DFT results

PBEsol predicts that SrCaRu2O6 in I-42m (+3% biaxial strain in the (001) plane, other dimensions held) (remark: doubtful) has a net moment of 0.29 μB/atom.

WC predicts that tetragonal SrPbRu₂O₆ in I4̄2m has a net moment of 0.29 μB/atom.

WC predicts that tetragonal KFe₂BiAs in I4mm has a net moment of 0.80 μB/atom.

HSE03 predicts that M'-dysprosium orthotantalate has a net moment of 0.83 μB/atom.

As measured, unstrained LiCuVO4 (Imma) has a saturation moment per atom of 0.1643 μB (single crystal, in a saturating field, along c, 1.3 K, pulsed-field magnetisation). LDA gives LiCuVO4 in Imma (-3% biaxial strain in the (010) plane) (remark: doubtful: the cell isn't fully relaxed) a net moment of 0.00 μB/atom.

In experiments on Pt3Fe (disordered fcc, Fm-3m), the saturation moment per atom is 1 μB (disordered by cold working, low temperature). PBEsol predicts that L12 Pt₃Fe (remark: not the ground state) has a net moment of 1.08 μB/atom.

RPBE gives tetragonal Ba₂CuWO₆ in I4/mmm a net moment of 0.00 μB/atom.

PBE predicts that monoclinic Fe₃Pt₆Ni₂Ag in C2/m (-1.2% biaxial strain in the (010) plane) has a net moment of 1.12 μB/atom.

PBEsol predicts that a sheet of VFeBr₆ (+1.6% biaxial strain in its plane) (remark: not the ground state) has a net moment of 0.76 μB/atom.

LDA gives monoclinic AgCuCr₂O₄ in C2/m (+6.75% shear strain between [100] and [010]) a net moment of 0.75 μB/atom.

r2SCAN gives monoclinic Li₃Co₄NbO₈ in C2/m a net moment of 0.00 μB/atom.

optB86b-vdW predicts that orthorhombic Fe₃CoPt₃Ni₅ in Pmm2 has a net moment of 1.22 μB/atom.